Calculated properties

Q: What does DFT (PBEsol) give for In₂NaClBr₂ (space group I4/mmm, No. 139)?
A: The mean electron effective mass is 0.34 electron masses.

Q: What does DFT (PBEsol) give for Li3As (space group Fm-3m)?
A: The formation energy is -0.70 eV per atom.
In experiments on Li3As (P63/mmc), the formation enthalpy is -340 kJ/mol.

Task: estimate the DFT (r2SCAN) result for Pd₄Hf₃Lu (space group Cm, No. 8).
Answer: density 12.44 g/cm³, mean distance to the nearest neighbour 2.762 Å, lattice constant a 6.757 Å, lattice constant b 8.778 Å, lattice constant c 5.397 Å and β of the conventional cell 108.6 °

Q: What does DFT (r2SCAN) give for InCsTe₂ (space group C2, No. 5)?
A: The lowest optical phonon at the zone centre (negative if imaginary) is 18.84 cm⁻¹, the mean electronic relative permittivity is 4.181 and the long-wavelength refractive index (mean over directions) is 2.045.

Q: What does PET-OMat-S (machine-learned potential) give for AgAu₃Ti₂ (space group P4mm, No. 99)?
A: The lowest optical phonon at the zone centre (negative if imaginary) is 63.39 cm⁻¹.

Task: estimate the r2SCAN+SOC result for In₂SnAu (space group Pm, No. 6) (in the AuAgIn₂ lattice).
Answer: density of states within about 0.2 eV of the Fermi level 0.347 states/eV per atom and mean Fermi velocity 10.51 10⁵ m/s

Task: estimate the DFT (PBEsol) result for BaTiN2 (space group P4/nmm).
Answer: formation energy -1.44 eV per atom

Task: estimate the PET-MAD-S 1.6 (machine-learned potential) result for Cu₂Ag₂LaMg (space group P-3m1, No. 164).
Answer: shear modulus (Hill average) 23.82 GPa, Young's modulus (Hill average) 64.56 GPa, elastic constant C11 120.8 GPa, elastic constant C12 77.12 GPa, elastic constant C13 44.71 GPa and elastic constant C33 103.5 GPa

Q: What does r2SCAN+D4+SOC give for MgN₆ (space group Fddd, No. 70) (remark: doubtful: it relaxed to a cell whose proportions differ from the given one's by over 8%)?
A: The volume is 15.8 Å³ per atom.

Q: What does DFT (r2SCAN) give for Sn₄MgSe₅ (space group R-3m, No. 166) (biaxial ε_∥ = +1%, (0001) plane) (remark: without LO-TO splitting)?
A: The highest zone-center phonon frequency is 227 cm⁻¹.

Task: estimate the r2SCAN+SOC result for TlPF6 (space group R-3).
Answer: calculated band gap 6.26 eV

Q: What does hybrid DFT (HSE06) give for Ga₂Ta₄CN (space group P-3m1, No. 164) (in the Ta₄Al₂CN lattice)?
A: The calculated band gap is 0.00 eV.

Q: What does SCAN+rVV10 give for Hf2TiAl (space group Fm-3m)?
A: The net magnetic moment is 0.58 μB per atom.

Q: What does HSE06+D3 give for Cl3F (space group Cmc21) (at 4 GPa)?
A: The calculated smallest direct gap is 4.334 eV.

Q: What does DFT (PBEsol) give for SnPtYLi (space group F-43m, No. 216)?
A: The bulk modulus is 105 GPa.

Q: What does DFT (r2SCAN) give for Sn₂Au₂Ba (space group I4/mmm, No. 139)?
A: The volume is 26.5 Å³ per atom.
Measurements on Sn2Au2Ba (P4/nmm) find a volume of 25.76 Å³/atom (273 K, diffraction).

Q: What does WC give for ZnSe (space group P63/mmc)?
A: The density of states within about 0.2 eV of the Fermi level is 0.169 states/eV per atom and the mean Fermi velocity is 3.474 10⁵ m/s.

Q: What does DFT (PBEsol) give for Zn₃AuSr (space group I4mm, No. 107)?
A: The formation energy is -0.36 eV per atom.

Q: What does MACE-MPA-0 (machine-learned potential) give for Ti4LiAg (space group P4/mmm) (remark: without LO-TO splitting)?
A: The highest zone-center phonon frequency is 311 cm⁻¹.

Q: What does DFT-LDA give for Cu₂ScCaGe₂ (space group P-3m1, No. 164)?
A: The volume is 17.2 Å³ per atom.

Q: What does MN15-L give for W2Ru (space group P4/mmm) (on the lattice of Ta2Ru)?
A: The density of states within about 0.2 eV of the Fermi level is 1.355 states/eV per atom.

Task: estimate the hybrid DFT (HSE06) result for Ta₂SrO₆ (space group P-31m, No. 162).
Answer: calculated band gap 6.04 eV
Measurements on Ta2SrO6 (phase not stated) find a band gap of 4.4 eV (powder).

Q: What does DFT (r2SCAN) give for ScTlGeCl6 (space group P312) (remark: without LO-TO splitting)?
A: The highest zone-center phonon frequency is 292 cm⁻¹.

Task: estimate the DFT (PBEsol) result for LiCdBO3 (space group P-1).
Answer: lowest optical phonon at the zone centre (negative if imaginary) 69.08 cm⁻¹, mean electronic relative permittivity 3.372 and long-wavelength refractive index (mean over directions) 1.836

Task: estimate the PET-OMat-S (machine-learned potential) result for Pd4Al3 (space group Immm).
Answer: formation energy -0.72 eV per atom

Task: estimate the MACE-MPA-0 (machine-learned potential) result for CuZn2GaTe4 (space group I-42m) (-1.6% biaxial strain in the (100) plane).
Answer: lowest optical phonon at the zone centre (negative if imaginary) 53.63 cm⁻¹

Q: What does PET-MAD-S 1.6 (machine-learned potential) give for Ta5NbCd3Ag (space group Amm2)?
A: The shear modulus (Hill average) is 53.16 GPa, the Young's modulus (Hill average) is 140.5 GPa, the highest zone-centre vibration of the computed cell is 216.4 cm⁻¹, the energy of mixing from Ta6Cd3Ag and Nb6Cd3Ag in the Amm2 structure is 1.735 meV/atom, the Poisson's ratio (Hill average) is 0.321 and the longitudinal speed of sound in a polycrystal is 3.959 km/s.

Task: estimate the DFT (PBEsol) result for Al₂ZnNiCa (space group I4mm, No. 107).
Answer: calculated band gap 0.00 eV

Task: estimate the hybrid DFT (HSE06) result for AlInCu₂S₄ (space group I-42m, No. 121) (-4.5% strain along the [001] axis, no transverse cell relaxation).
Answer: calculated smallest direct gap 1.880 eV, energy relative to the unstrained cell 12.88 meV/atom and uniaxial stress, positive in tension -4.709 GPa

Task: estimate the vdW-DF-C09 result for GePtO4 (space group I41md).
Answer: calculated band gap 0.72 eV

Task: estimate the PET-MAD-S 1.6 (machine-learned potential) result for Ti2TaIr (space group P42/mmc).
Answer: elastic constant C44 71.71 GPa, Poisson's ratio (Hill average) 0.332, longitudinal speed of sound in a polycrystal 4.605 km/s, transverse speed of sound in a polycrystal 2.309 km/s and elastic Debye temperature 305.0 K

Q: What does DFT (PBEsol) give for Zn₃Cd₂S₄Te (space group R3m, No. 160)?
A: The shear modulus (Hill average) is 19.12 GPa, the Young's modulus (Hill average) is 52.00 GPa, the elastic constant C11 is 89.31 GPa, the elastic constant C12 is 47.12 GPa, the elastic constant C13 is 41.41 GPa and the elastic constant C33 is 121.1 GPa.